ordered Hf0.5Zr0.5N (space group R-3m) was studied in DFT-r2SCAN, where its net magnetization equals 0.00 μB/atom.
Al4CO4 (space group Cmc21) was studied in r2SCAN+rVV10, where its net magnetization equals 0.00 μB/atom.
IrCs3O4 (space group Pnma) was studied in DFT-r2SCAN, where its net magnetization equals 0.00 μB/atom.
6H-barium ruthenium trioxide was studied in DFT-r2SCAN, where its net magnetization equals 0.40 μB/atom. Experimentally, BaRuO3 (3C cubic perovskite, Pm-3m) has a saturation moment per atom of 0.16 μB.